Simulation summary

cubic ordered Sn0.125Si0.875 (space group P-43m) was studied in DFT-r2SCAN, where its cell volume per atom equals 22 Å^3/atom. Within r2SCAN+rVV10, tetragonal Ag2CdGeSe4 (space group I-4) is found to have a cell volume per atom of 26 Å^3/atom. muriate of potash was studied in r2SCAN+rVV10, where its cell volume per atom equals 30 Å^3/atom. When KCl (Fm-3m) is measured, the volume is 31.15 Å³/atom (diffraction). triclinic Ti4Ta2Nb5 (space group P-1) was studied in DFT-r2SCAN, where its cell volume per atom equals 18 Å^3/atom. trigonal YGaTeO6 (space group P-31c) was studied in DFT-r2SCAN, where its cell volume per atom equals 12 Å^3/atom. Ruddlesden-Popper Ba2ZrO4 was studied in DFT-PBEsol, where its cell volume per atom equals 17 Å^3/atom. Experiment gives it a volume of 17.16 Å³/atom (diffraction). Within r2SCAN+rVV10, ZnMoO4 (space group P2/c) is found to have a cell volume per atom of 11 Å^3/atom. As measured, ZnMoO4 (P-1) has a volume of 14.27 Å³/atom (diffraction). Within DFT-r2SCAN, tetragonal ordered Ga0.75Al0.25P (space group I-42m) is found to have a cell volume per atom of 20 Å^3/atom.